1. Ti2CrB6 [P6/mmm, no. 191]: r²SCAN shear modulus 235 GPa, Young's modulus 534 GPa
2. Zr5CN4 [R-3m, no. 166], F interstitial (F_i): r²SCAN binding energy of one added F atom 0.59 eV, volume that one added F atom takes up 11.3 Å³, change of the cell's net moment with one F atom added 0.00 μB
3. TaMoN [P4/nmm, no. 129]: r²SCAN, for its lowest face surface energy 1.43 J/m², work function 2.68 eV
4. FeCrO3 [R-3, no. 148]: r²SCAN+U theoretical band gap 1.71 eV [measured: FeCrO3 (alloy, R-3c): band gap = 1.67 eV (diffuse reflectance at room temperature)]
5. ScHf5N4 [C2/m, no. 12]: LDA volume 13.3 Å³ per atom
6. cinnabar-type HgTe: r²SCAN electronic permittivity by r2SCAN 14.58 [measured: HgTe (F-43m): electronic permittivity = 14.1 (1.4e+18 carriers per cm³, 296 K, n-type, background value at plasma edge, zero field, infrared plasma reflection)]
7. Th3P4-type Th3As4: r²SCAN+rVV10 net magnetic moment 0.00 μB per atom
8. Bi2SnS4 [R-3m], neutral S vacancy: HSE06+D3 change of the net moment by a vacancy 0.00 μB